SnSSe, sheet | DFT-LDA | formation energy per atom -0.35 eV/atom
Al3P2As (Imm2) | DFT-LDA | volume per atom 20.7 Å³/atom
chalcopyrite-type zinc tin phosphide, +3% strain applied along the [001] axis | PBE+D3(BJ) | volume per atom 23.1 Å³/atom
HfSSe (P3m1), +1.5% [1-100]/[11-20] shear strain | PBE+D3(BJ) (remark: without LO-TO splitting) | highest phonon wavenumber at q = 0 (without LO–TO splitting) 305 cm-1
MnNi3 (P4/mmm), +1.6% uniaxial strain along [001] | DFT (PBE) | average lateral strain -0.572 %
Cd3Hg3S5Te (P3m1) | PET-OMat-S (machine-learned potential) | K0 47 GPa
NbAs (Fm-3m) | DFT (PBE) | average DOS within approximately ±0.2 eV of the Fermi level 0.836 states/eV per atom | Fermi-surface average of vF 5.575 10⁵ m/s
LiC (Immm), biaxially strained by -1% in the (001) plane | DFT (PBE) (remark: without LO-TO splitting) | highest phonon wavenumber at q = 0 (without LO–TO splitting) 1890 cm-1; vs expt.: unstrained LiC (Immm): highest zone-centre phonon = 1872 cm⁻¹ (powder, Raman at room temperature)
Hf2SnPtS8 (P2/m), under uniaxial strain of -2.4% in the [100] direction, other dimensions fixed | PBE+D3(BJ) | orientationally averaged effective hole mass (harmonic average) 0.631 m0 | E_strain 6.078 meV atom⁻¹ | uniaxial stress (tension positive) -3.805 GPa
InGaPAs (R3m) | DFT (PBE) (remark: without LO-TO splitting) | highest phonon wavenumber at q = 0 (without LO–TO splitting) 308 cm-1
Pb2SnNb3O9 (P-3m1) | r2SCAN meta-GGA | volume per atom 13.3 Å³/atom
TaNb3CN3 (Pmm2), +1% strain applied along the [001] axis | LAK | average DOS within approximately ±0.2 eV of the Fermi level 0.388 states/eV per atom | E_strain 1.503 meV atom⁻¹ | uniaxial stress (tension positive) 4.730 GPa
Ba2N (dibarium nitride) (R-3m) | r²SCAN+rVV10 | calculated VBM–CBM gap 0.00 eV; vs expt.: band gap = 0 eV (metallic, no gap)
PdNi3In2 (P-6m2), biaxially strained by -1% in the (0001) plane | PET-OMat-S (machine-learned potential) | volume per atom 16.4 Å³/atom
La3YO6 (P3m1) | LAK (remark: doubtful: it includes the strain energy of another functional's geometry) | formation energy per atom -3.77 eV/atom
InAlP2 (P-4m2) | GFN1-xTB (tight binding) | volume per atom 23.7 Å³/atom
Hf3S5Te, 2D sheet | PBE+SOC | VBM depth below vacuum 5.02 eV
Pd3Sn (Pmmn), (100) plane strained biaxially by +1.6%, remaining dimensions unchanged | DFT (PBEsol) | average DOS within approximately ±0.2 eV of the Fermi level 0.394 states/eV per atom | E_strain 9.633 meV atom⁻¹ | half-trace of the in-plane stress tensor (compression negative) 5.909 GPa
Mg2Co3Ni3C2 (Pmmm) | r2SCAN meta-GGA | average DOS within approximately ±0.2 eV of the Fermi level 0.522 states/eV per atom
MnCl2 (manganese chloride) (C2/m), +4.5% [010]/[100] shear strain | PBE0 | net magnetization 0.00 μB/atom
Au7Zn (P2/m), +1.5% strain applied along the [010] axis | MACE-MPA-0 (machine-learned potential) | volume per atom 17.8 Å³/atom
scheelite-type zirconium orthosilicate | DFT (PBEsol) | volume per atom 9.8 Å³/atom; vs expt.: volume = 9.81 Å³/atom (diffraction)
Bi2FeAlO6 (R3), +2.4% strain applied along the [1-100] axis | HSE06 hybrid DFT (remark: not the ground state) | maximum local spin moment 4.187 μ_B
dhcp lanthanum, relaxed from P63/mmc | DFT-LDA | elastic Debye temperature θD 159.6 K; vs expt.: Debye temperature = 140 K (hexagonal)
Pd2CoNiO4 (P2/m), -1.5% uniaxial strain along [001] | DFT (PBEsol) | first-shell Pd bond distance (max.) 1.965 angstrom | average lateral strain 0.598 %
BiAlO3 (Pmm2), P = 6 GPa | DFT (PBE) (remark: doubtful) | average DOS within approximately ±0.2 eV of the Fermi level 0.175 states/eV per atom
VSeTe, 2D sheet, lattice fixed to that of MoSeTe | HSE06 hybrid DFT (remark: doubtful) | VBM depth below vacuum 5.60 eV
WS2 (tungsten disulphide) (P63/mmc) | GFN1-xTB (tight binding) | orientationally averaged effective hole mass (harmonic average) 0.640 m0 | modulus of rigidity (Hill average) 36.84 GPa | Young's modulus E in the Hill approximation 92.55 GPa | single-crystal elastic constant C11 204.8 GPa | single-crystal elastic constant C12 40.00 GPa; vs expt.: WS2 (P63/mmc): Young's modulus = 302.4 GPa (monolayer); WS2 (single layer, P63/mmc): hole mass = 0.39 m_e (monolayer, film, 300 K, parabolic fit of ARPES bands)
HfNF (F-43m), -3.6% strain applied along the [111] axis | DFT (PBEsol) | lattice parameter a 5.117 angstrom | crystal density 10.50 g cm⁻³ | avg. NN distance rNN 2.158 angstrom | distance from hafnium to the closest atom in its first coordination shell 2.133 angstrom | first-shell Hf bond distance (max.) 2.243 angstrom | average lateral strain 1.500 %
W2Mo2S5Se3 (P3m1), +1.5% biaxial strain in the (0001) plane | PBE+D3(BJ) | lattice parameter a 3.246 angstrom | lattice parameter c 24.55 angstrom | crystal density 7.092 g cm⁻³ | avg. NN distance rNN 2.458 angstrom | distance from sulfur to the closest atom in its first coordination shell 2.419 angstrom | first-shell S bond distance (max.) 2.423 angstrom
WMoO6 (Pmm2), +1.5% uniaxial strain along [100] | HSE06@PBE | calculated smallest valence-to-conduction band gap at the same k-point 2.364 eV
WHfSi2O8 (Imm2) | DFT (PBEsol) | volume per atom 9.8 Å³/atom